Computed values

trigonal intermetallic TaNbMo (space group P3m1, No. 156) by r2SCAN → C33 240.8 GPa, C44 77.42 GPa, Drude plasma energy ħω_p averaged over directions 7.191 eV, unscreened plasma energy in the basal plane 7.240 eV, Drude ħω_p (c-axis component) 7.092 eV, ρ × λ (directional average) 6.181 10⁻¹⁶ Ω m²
tetragonal intermetallic RuRhAl2 (space group P4/mmm, No. 123) by PBEsol → DOS near EF (about ±0.2 eV) 0.405 states/eV per atom, Fermi-surface average of vF 5.638 10⁵ m/s, GH 122.6 GPa, E_Hill 309.6 GPa, C11 380.9 GPa, C12 130.8 GPa
In3GaAs4 (space group P-4m2), on the lattice of In3GaP4 by HSEsol → calculated band gap 1.1 eV [observed: unstrained In3GaAs4 (alloy, F-43m): band gap 0.57 eV (13 K, photoluminescence)]
marcasite-type OsAs2 by LDA → calculated direct gap Eg,dir 0.913 eV
PbNb2O6 (space group P-31m) by PBEsol → static εr 44 [observed: PbNb2O6 (tungsten bronze): static permittivity 225 (ceramic, 298 K)]
tetragonal zirconium dioxide, biaxially strained by +3% in the (001) plane by HSE06@PBE → calculated band gap 5.5 eV [observed: unstrained ZrO2 (tetragonal, P42/nmc): band gap 5.8 eV]
AlBAs2 (space group P-4m2), +1% uniaxial strain along [100] by PBEsol → GH 61.52 GPa, E_Hill 151.4 GPa, strain-induced change in total energy 0.888 meV/atom, uniaxial stress (tension positive) 1.597 GPa, νH 0.230
tetragonal Sc2GaN3 (scandium gallium nitride) (space group I4/mmm, No. 139), -3% strain applied along the [001] axis by MACE-MPA-0 (machine-learned potential) → volume per atom 11 Å^3/atom
titanium mononitride (TiN), pressurized to 4.5 GPa by r2SCAN → room-temperature resistivity 16 μΩ-cm [observed: TiN (Fm-3m) at ambient pressure: resistivity 21.7 μΩ cm (bulk)]
B3 zinc(II) oxide, biaxially strained by +1.2% in the (001) plane by PBE → calculated direct gap Eg,dir 0.574 eV [observed: unstrained ZnO (zinc blende, F-43m): band gap 3.27 eV]
trigonal HgMg2S3 (mercury magnesium sulfide) (space group P3m1, No. 156) by PET-OMAD-S (machine-learned potential) → C44 14.62 GPa, νH 0.371, aggregate compressional wave velocity VP 4.376 km/s, polycrystalline shear wave velocity 1.982 km/s, ΘD (elastic) 232.5 K
cubic intermetallic MgAg2Al (space group Fm-3m, No. 225) by PBEsol → volume per atom 17 Å^3/atom
rock-salt hafnium monocarbide (space group Fm-3m, No. 225), pressurized to 8 GPa by PBEsol → calculated band gap 0.0 eV
antifluorite rubidium sulphide, pressurized to 2 GPa by HSE03 → calculated band gap 3.0 eV
tetragonal AlBP2 (space group P-4m2, No. 115), -1% strain applied along the [100] axis by PBEsol → c 5.229 angstrom, ρ_calc 2.658 g/cm^3, mean nearest-neighbour distance 2.102 angstrom, shortest B nearest-neighbour distance 2.030 angstrom, maximum distance from B to its first-shell neighbors 2.042 angstrom, average strain perpendicular to the loading direction 0.170 %
xenotime-type scandium orthophosphate by PET-OMAD-S (machine-learned potential) → GH 83.61 GPa, E_Hill 213.1 GPa, C11 274.3 GPa, C12 39.92 GPa, C13 113.9 GPa, C33 392.1 GPa